First-principles data

Crystal; Symmetry; Case; Method; Remark; Result; experimental value
BN; Fmm2; (010) in-plane biaxial strain of +1.2%; r²SCAN+rVV10; -; calculated bandgap energy 3.8 eV; unstrained BN (phase not stated): band gap = 6.4 eV (300 K, indirect)
Th₂BiO₂I; P4mm; -; r2SCAN meta-GGA; doubtful: it relaxed to a cell whose proportions differ from the given one's by over 8%; bulk modulus K 27 GPa; -
Pb3P2As4Cl4; P3m1; -; rev-vdW-DF2; -; average volume per atom 27 Å³ per atom; -
Ag3Cu2NiSn2; R3m; -; DFT (PBEsol); -; E_f 0.1 eV per atom; -
SnWO₅; I4mm; -; DFT (PBEsol); -; electron effective mass m* 1.00 m0; -
layered perovskite Sr2RuO4; I4/mmm; -1.6% biaxial strain in the (001) plane; MACE-MPA-0 (machine-learned potential); -; average volume per atom 14 Å³ per atom; unstrained Sr2RuO4 (I4/mmm): volume = 13.63 Å³/atom (295 K, diffraction)
Cd₇S₅Se₂; R3m; (0001) in-plane biaxial strain of -1.5%; DFT (PBE); -; "unit cell dimension a 4.186 Å; lattice constant c 73.86 Å; D_calc 4.913 g/cc; mean nearest-neighbour (NN) spacing 2.580 Å; minimum first-shell coordination distance d_min of Cd 2.558 Å; longest center-to-vertex distance in the Cd coordination polyhedron 2.675 Å"; -
vacancy-ordered double perovskite Cs₂SnI₆; -; uniaxial strain ε = +2% along [001]; LDA (VWN); -; calculated bandgap energy 0.0 eV; -
Ru₃NiSi₈; Cmmm; -; r2SCAN meta-GGA; -; DOS near E_F (about ±0.4 eV) 0.437 states/eV per atom; -
cubic double perovskite Sr₂CrReO₆; -; (001) in-plane biaxial strain of +0.5%; DFT (PBE); doubtful; magnetic moment per atom 0.1 μ_B/atom; Sr2CrReO6 (Fm-3m): saturation moment per atom = 0.129 μB (film, magnetometry)
SnGeBi₄Se₈; -; atomically thin sheet, -1.2% equibiaxial in-plane strain; r2SCAN meta-GGA; doubtful; conduction band minimum below the vacuum level 5.5 eV; -
Ga₃Al₃As₅Sb; Cm; (001) in-plane biaxial strain of +2%; r2SCAN meta-GGA; -; "unit cell dimension a 21.56 Å; unit-cell edge length b 4.154 Å; lattice constant c 7.007 Å; D_calc 4.429 g/cc; mean nearest-neighbour (NN) spacing 2.483 Å; minimum first-shell coordination distance d_min of Sb 2.598 Å"; -
Pt₇Ni; P2/m; (001) in-plane biaxial strain of +2%; DFT (PBEsol); -; magnetic moment per atom 0.2 μ_B/atom; -
rock-salt AlSb; Fm-3m; -; r2SCAN meta-GGA; -; average volume per atom 24 Å³ per atom; AlSb (F-43m): volume = 28.86 Å³/atom (diffraction)
InAl₂BP₄; R3m; in the InAl₂BAs₄ lattice; PET-MAD-S 1.6 (machine-learned potential); -; wavenumber of the lowest-lying optical phonon at the Brillouin zone centre (negative if imaginary) 65.64 1/cm; -
Ag2ZnSnTe4; I-42m; -4.5% uniaxial strain along [001], other dimensions held; DFT (PBE); -; calculated bandgap energy 0.0 eV; -